Calculated properties

compound & symmetry & system & theory & remark & result & experiment \\
\hline
cubic intermetallic PtIn$_4$ & #221 & - & r2SCAN-L & - & average volume per atom 28 Å^3/atom & - \\
2H-WSe$_2$ & - & - & HSEsol & - & calculated minimum direct energy gap 1.922 eV & smallest direct gap = 1.62 eV (300 K, piezoreflectance) \\
rhombohedral CaB$_2$GeO$_6$ & #148 & - & HISS & - & calculated E$_g$ 7.7 eV & - \\
CaGaH5 & P21 & +3% biaxial strain in the (001) plane & DFT-r2SCAN & - & lowest ω$_{opt}$(Γ) (< 0 if imaginary) 42.95 cm⁻¹ & - \\
Ba3Ca4O7 & Immm & - & DFT (LDA) & - & calculated minimum direct energy gap 2.138 eV & - \\
Mn2FeZn & P4/mmm & - & PET-OMat-S (machine-learned potential) & doubtful: it relaxed to a cell whose proportions differ from the given one's by over 8% & E$_f$ 0.1 eV per atom & - \\
tetragonal intermetallic PdPt$_2$Al$_3$ & #123 & - & DFT-HSE06 & - & E$_f$ -1.1 eV per atom & - \\
hexagonal lutetium palladium silicide (LuPdSi) & #194 & - & PET-MAD-S 1.6 (machine-learned potential) & - & stiffness matrix element C44 56.80 GPa; Hill-averaged Poisson ratio 0.299; isotropic aggregate V$_P$ 4.163 km/s; S-wave velocity of the polycrystalline material 2.229 km/s; θ$_D$ from elastic constants 282.5 K & - \\
tetragonal intermetallic CaTi$_2$Pt$_2$ & #139 & - & DFT-r2SCAN & - & lowest ω$_{opt}$(Γ) (< 0 if imaginary) 110.3 cm⁻¹ & - \\
hexagonal intermetallic Hf$_6$NiGa$_2$ & #189 & - & PET-OMat-S (machine-learned potential) & - & average volume per atom 19 Å^3/atom & - \\
monoclinic Sb$_2$S$_3$ & #14 & -1.6% equibiaxial strain in (010) & rVV10 & - & average volume per atom 26 Å^3/atom & unstrained Sb2S3 (Pnma): volume = 24.25 Å³/atom (diffraction) \\
1T-TiTe$_2$ & #164 & - & rVV10 & without LO-TO splitting & maximum zone-center phonon frequency (no LO-TO splitting) 251 cm⁻¹ & - \\